{"formula": "Mn2Fe2Co10NiPd", "sg": "I4/mmm", "case": "-1% biaxial strain in the (001) plane", "xc": "DFT (PBEsol)", "D(E) averaged from about 0.4 eV below to about 0.4 eV above EF [states/eV per atom]": 1.360, "spin polarization near the Fermi level [%]": -3.68, "maximum atom-resolved spin moment [μB]": 2.691, "E(ε) − E(0) [meV/atom]": 2.319, "mean in-plane stress (negative in compression) [GPa]": -3.121}
{"formula": "Nb₂TaN₃", "sg": "P3̄m1, #164", "xc": "DFT (PBEsol)", "D(E) averaged from about 0.2 eV below to about 0.2 eV above EF [states/eV per atom]": 0.450}
{"formula": "K₂SeBr₆", "sg": "Fm3̄m, #225", "xc": "r2SCAN meta-GGA", "remark": "doubtful", "hole effective mass mh* harmonically averaged over directions [m0]": 1.077}
{"formula": "Zn₆S₅Se", "sg": "P3m1, #156", "xc": "TASK", "computed band gap [eV]": 3.30}
{"formula": "AuCd₂", "sg": "I4/mcm, #140", "xc": "MACE-MPA-0 (machine-learned potential)", "remark": "doubtful: the cell is unstable against strain in DFT", "C44 [GPa]": 8.06}
{"formula": "A-type Y₂O₃", "sg": "P3̄m1, #164", "case": "biaxial ε∥ = -2%, (101̄0) plane", "xc": "DFT-LDA", "V/N [Å³/atom]": 12.7, "experimental value": "unstrained Y2O3 (Ia-3): volume = 14.91 Å³/atom (diffraction)"}
{"formula": "CoFeB₂", "sg": "Pmn2₁, #31", "case": "biaxial ε∥ = -1%, (010) plane", "xc": "revPBE", "V/N [Å³/atom]": 7.9}
{"formula": "TaLi₅O₅", "sg": "C2/m, #12", "xc": "DFT (PBE)", "shortest Ta–X distance (X in the first shell) [Å]": 1.996, "d_max from Ta to its first coordination shell [Å]": 2.012}
{"formula": "FeKSe₂", "sg": "C2/c, #15", "case": "biaxial ε∥ = -1%, (001) plane", "xc": "r2SCAN meta-GGA", "computed band gap [eV]": 1.08}
{"formula": "SiP", "case": "sheet, +2% biaxial strain in its plane", "xc": "LAK", "average electron effective mass [m0]": 0.29}
{"formula": "ZnMg₄Sb", "sg": "R3̄m, #166", "xc": "PET-OMAD-S (machine-learned potential)", "lowest zone-center optical phonon frequency (negative if imaginary) [1/cm]": 79.43}
{"formula": "Au", "sg": "I4/mmm, #139", "xc": "r2SCAN meta-GGA", "D(E) averaged from about 0.2 eV below to about 0.2 eV above EF [states/eV per atom]": 0.272, "mean Fermi speed [10⁵ m/s]": 14.48}
{"formula": "AlNbTi₂C₂", "sg": "P3m1, #156", "case": "external pressure of 12 GPa", "xc": "DFT (PBE)", "cell parameter a [Å]": 3.048, "unit cell dimension c [Å]": 18.28, "density [g/cc]": 5.413, "nearest-neighbor distance averaged over all atoms [Å]": 2.211, "shortest Al–X distance (X in the first shell) [Å]": 2.775, "d_max from Al to its first coordination shell [Å]": 3.048}
{"formula": "AlGa₄P₅", "sg": "R3m, #160", "xc": "vdW-DF-C09", "V/N [Å³/atom]": 20.7}
{"formula": "Co₆HfGe₆", "sg": "P6/mmm, #191", "xc": "DFT-LDA", "D(E) averaged from about 0.4 eV below to about 0.4 eV above EF [states/eV per atom]": 0.706}
{"formula": "HfGeO₄", "sg": "P4̄m2, #115", "xc": "revPBE", "V/N [Å³/atom]": 11.1, "experimental value": "HfGeO4 (I41/a): volume = 10.34 Å³/atom (diffraction)"}
{"formula": "Si₂CN₄", "sg": "Aea2, #41", "case": "biaxial ε∥ = +1%, (001) plane", "xc": "GFN1-xTB (tight binding)", "E(ε) − E(0) [meV/atom]": 2.881, "mean in-plane stress (negative in compression) [GPa]": 3.211}
{"formula": "gahnite (Al₂ZnO₄)", "case": "biaxial ε∥ = +2.4%, (001) plane", "xc": "r2SCAN meta-GGA", "E(ε) − E(0) [meV/atom]": 9.363, "mean in-plane stress (negative in compression) [GPa]": 6.618}
{"formula": "ZnCdSSe", "sg": "R3m", "xc": "DFT (PBEsol)", "density [g/cc]": 5.087, "nearest-neighbor distance averaged over all atoms [Å]": 2.400, "cell parameter a [Å]": 4.052, "unit cell dimension c [Å]": 19.89, "average nearest-neighbor distance at the 4-coordinate Zn site [Å]": 2.429}
{"formula": "Mg₂GeSnO₆", "sg": "Cc, #9", "case": "biaxial ε∥ = +1%, (100) plane", "xc": "PBEsol+D3(BJ)", "computed band gap [eV]": 2.07}
{"formula": "AlBN₂", "sg": "Pmm2, #25", "xc": "rev-vdW-DF2", "average electron effective mass [m0]": 0.48}
{"formula": "Zn₄CdMg₃O₈", "sg": "Pm, #6", "xc": "PBEsol+D3(BJ)", "computed band gap [eV]": 0.86}
{"formula": "Cr₄GeS₈", "sg": "F4̄3m, #216", "case": "keeping the V₄GeS₈ lattice", "xc": "DFT (PBE)", "net spin moment [Bohr magnetons per atom]": 0.85}
{"formula": "TaNb3P4", "sg": "Pmm2", "xc": "r2SCAN meta-GGA", "remark": "doubtful: the k-mesh, or the interpolation on it, may be too coarse", "D(E) averaged from about 0.2 eV below to about 0.2 eV above EF [states/eV per atom]": 0.103}
{"formula": "tetragonal ZrO₂", "case": "+2.4% [110] uniaxial strain", "xc": "MACE-MPA-0 (machine-learned potential)", "E(ε) − E(0) [meV/atom]": 7.961, "uniaxial stress (tension positive) [GPa]": 9.021}
{"formula": "SnGaRu₆", "sg": "P6̄m2, #187", "xc": "DFT (PBEsol)", "net spin moment [Bohr magnetons per atom]": 0.19}
{"formula": "TiO2", "sg": "P6222", "xc": "Buckingham (force field)", "V/N [Å³/atom]": 21.4, "experimental value": "TiO2 (P42/mnm): volume = 10.40 Å³/atom (diffraction)"}
{"formula": "Hf2SiN4", "sg": "I-42d", "xc": "PBE0@PBE", "computed lowest direct band-gap energy E_dir [eV]": 3.628}
{"formula": "Sn₂CuAgNi₄", "sg": "P4/mmm, #123", "case": "shear strain of +0.75% between the [100] and [001] directions", "xc": "DFT (PBE)", "nearest-neighbor distance averaged over all atoms [Å]": 2.607, "shortest Sn–X distance (X in the first shell) [Å]": 2.582, "d_max from Sn to its first coordination shell [Å]": 3.177}
{"formula": "Sn₃Ge₅", "sg": "Pm, #6", "case": "external pressure of 0.5 GPa", "xc": "vdW-DF-cx", "V/N [Å³/atom]": 27.9}
{"formula": "Ta3Nb3Ga2", "sg": "Pmm2", "case": "-2% uniaxial strain along [100]", "xc": "DFT (PBEsol)", "computed band gap [eV]": 0.00}
{"formula": "NaCuTe", "sg": "P4/nmm", "xc": "r2SCAN meta-GGA", "average electron effective mass [m0]": 0.14}